{"formula": "tetragonal SrTiN₂", "sg": "P4/nmm, No. 129", "case": "at 10 GPa", "experiment": "SrTiN2 (P4/nmm) at ambient pressure: a = 3.88, c = 7.699 Å (powder X-ray diffraction)", "xc": "DFT (PBEsol)", "cell length a [Å]": 3.788, "unit-cell parameter c [Å]": 7.425, "density [g/cm^3]": 5.097, "nearest-neighbor distance averaged over all atoms [Å]": 2.022, "shortest N nearest-neighbour distance [Å]": 1.804, "distance from N to its farthest first-shell neighbor [Å]": 2.001}